Calculated properties

In6Te2S (space group #12) was studied in PET-OMat-S (machine-learned potential), where its volume per atom equals 32 Å³ per atom.

Within r²SCAN, Sc3Ag3VTe8 (space group #166) is found to have a volume per atom of 28 Å³ per atom.

Ga2Al4N3As3 (space group #8) was studied in N12 (remark: doubtful: it includes the strain energy of another functional's geometry), where its formation energy from the elements equals -0.3 eV/atom.

Cs4RbCuSb2 (space group #166) (-1% [1-100] uniaxial strain) was studied in PBEsol (remark: doubtful), where its hole eff. mass (directional harmonic avg.) equals 0.827 m_e.

Pt3TeSe3S2 (space group Cm) (-3% biaxial strain in the (010) plane) was studied in LDA, where its calculated energy band gap equals 0.0 eV.

KLuTe2 (space group #166) (in the unit cell of KGdTe2) was studied in MACE-MPA-0 (machine-learned potential), where its VRH shear modulus G equals 13.14 GPa, its VRH Young's modulus equals 32.48 GPa, its stiffness matrix element C11 equals 44.18 GPa, its stiffness matrix element C12 equals 10.60 GPa, its stiffness matrix element C13 equals 10.78 GPa and its stiffness matrix element C33 equals 33.13 GPa.

ordered Sc2Zn0.5Cd0.5Ga (space group #123) was studied in SevenNet-0 (machine-learned potential), where its bulk modulus equals 72 GPa.

Rb2Ga2PbSn (space group P4mm) was studied in TM (remark: doubtful), where its spectral reflectance at 589 nm equals 38.30 % and its imaginary refractive index (589 nm) equals 1.831.

Within vdW-DF-cx, BaMn2Pb2 (space group I4/mmm) is found to have a volume per atom of 26 Å³ per atom.

Within HSE06+D3, C4H10N4O2 (space group #14) is found to have a calculated energy band gap of 5.8 eV.

Within PBEsol, MnIr3Al2 (space group #164) (uudd state) is found to have an average nearest-neighbor distance of 2.582 Å.

Li12As2BiP (space group #44) ([010] axis strained by -3.6%, remaining dimensions unchanged) was studied in r²SCAN (remark: doubtful), where its hole eff. mass (directional harmonic avg.) equals 0.465 m_e.

When unstrained SiC (R3m) is measured, the volume is 10.35 Å³/atom (diffraction). silicon carbide (SiC) (space group #115) (-1% (001) biaxial strain) was studied in LDA, where its volume per atom equals 10 Å³ per atom.

Ga5NSb4 (space group Imm2) was studied in PET-OMat-S (machine-learned potential), where its volume per atom equals 25 Å³ per atom.

Within r²SCAN, Ca2FeO3Cl (space group #129) (-1% (001) biaxial strain) is found to have a magnetic moment per atom of 0.7 μ_B/atom.

Hg3PdGa2Al3 (space group #189) was studied in r²SCAN (remark: doubtful), where its density of electronic states g(E) within roughly 0.2 eV on either side of the Fermi level equals 0.368 states/eV per atom.